First-principles data

Within PET-OMAD-S (machine-learned potential), Cu2BiSb (space group P-6m2) (remark: without LO-TO splitting) is found to have a highest zone-center phonon of 211 cm-1.

molybdenum carbide (MoC2) (space group P6_222) was studied in PBEsol (remark: without LO-TO splitting), where its highest zone-center phonon equals 703 cm-1.

Within MACE-MPA-0 (machine-learned potential), tin lead germanide (SnPbGe2) (space group P-4m2) (remark: without LO-TO splitting) is found to have a highest zone-center phonon of 175 cm-1.

scandium lutetium aluminum oxide (ScLuAl2O6) (space group I-42m) was studied in MACE-MPA-0+D3(BJ) (machine-learned potential) (remark: without LO-TO splitting), where its highest zone-center phonon equals 856 cm-1.

Within PBEsol, Hf2Ta3C5 (space group R-3m) (remark: without LO-TO splitting) is found to have a highest zone-center phonon of 684 cm-1.

MoSeTe (space group P-6m2) (+1.5% [11-20]/[0001] shear strain) was studied in rVV10 (remark: without LO-TO splitting), where its highest zone-center phonon equals 316 cm-1.

Within MEAM (force field), rock-salt TiN (space group Fm-3m) (+1.5% shear strain between [001] and [110]) (remark: without LO-TO splitting) is found to have a highest zone-center phonon of 546 cm-1.

Within PBEsol, wurtzite AlSb (space group P6_3mc) (remark: without LO-TO splitting) is found to have a highest zone-center phonon of 319 cm-1. In the lab, AlSb (F-43m) shows a highest zone-centre phonon of 319 cm⁻¹ (infrared reststrahlen reflectivity).

Within PBEsol, titanium tantalum silicide (TiTaSi2) (space group R-3m) (remark: without LO-TO splitting) is found to have a highest zone-center phonon of 396 cm-1.

Within PET-OMat-S+D3(BJ) (machine-learned potential), Ge5SiN8 (space group R-3m) (remark: without LO-TO splitting) is found to have a highest zone-center phonon of 836 cm-1.

NbTi3C2Si2 (space group Pmm2) was studied in PET-OMAD-S (machine-learned potential) (remark: without LO-TO splitting), where its highest zone-center phonon equals 721 cm-1.

Within PBEsol, TaBSn2 (space group P3m1) (remark: without LO-TO splitting) is found to have a highest zone-center phonon of 457 cm-1.

A sheet of InS (+4.5% uniaxial strain along a shortest lattice vector) was studied in PET-OMAD-S (machine-learned potential) (remark: without LO-TO splitting), where its highest zone-center phonon equals 281 cm-1.

Within PET-MAD-S 1.6+D3(BJ) (machine-learned potential), BiSbSeTe2 (space group R3m) (remark: without LO-TO splitting) is found to have a highest zone-center phonon of 176 cm-1.

zirconium vanadium nitride (Zr3VN) (space group Cmcm) was studied in PET-OMat-S (machine-learned potential) (remark: without LO-TO splitting), where its highest zone-center phonon equals 497 cm-1.

anatase-type SnO2 ((001) in-plane biaxial strain of -1.2%) was studied in revPBE+D3(BJ) (remark: without LO-TO splitting), where its highest zone-center phonon equals 744 cm-1. Experimentally, unstrained SnO2 (rutile (cassiterite), P42/mnm) has a highest zone-centre phonon of 773 cm⁻¹ (Raman).

TaW intermetallic (space group Cmmm) (uniaxially strained by +3% along [100]) was studied in EAM (force field) (remark: without LO-TO splitting), where its highest zone-center phonon equals 195 cm-1.

CoCu intermetallic (space group P-6m2) was studied in MEAM (force field) (remark: without LO-TO splitting), where its highest zone-center phonon equals 230 cm-1.

Within PBE+D3(BJ), 1T-TaS2 (space group P-3m1) (+1% uniaxial strain along [1-100]) (remark: without LO-TO splitting) is found to have a highest zone-center phonon of 375 cm-1. As measured, unstrained TaS2 (2H, P63/mmc) has a highest zone-centre phonon of 400 cm⁻¹ (Raman spectroscopy).

Within SevenNet-0 (machine-learned potential), lead titanium tin oxide (Pb2TiSnO6) (space group I4/m) (remark: without LO-TO splitting) is found to have a highest zone-center phonon of 733 cm-1.

chromium indium nitride (Cr3InN) (space group Pm-3m) was studied in MACE-MPA-0 (machine-learned potential) (remark: without LO-TO splitting), where its highest zone-center phonon equals 290 cm-1.

Within MACE-MPA-0+D3(BJ) (machine-learned potential), Mg4HfSiO8 (space group F-43m) (remark: without LO-TO splitting) is found to have a highest zone-center phonon of 807 cm-1.

vanadium chromium oxide (V2CrO6) (space group I-42m) was studied in MACE-MPA-0 (machine-learned potential) (remark: without LO-TO splitting), where its highest zone-center phonon equals 911 cm-1.

Within r²SCAN, NbW (space group Cmmm) (on the lattice of VW) (remark: without LO-TO splitting) is found to have a highest zone-center phonon of 311 cm-1.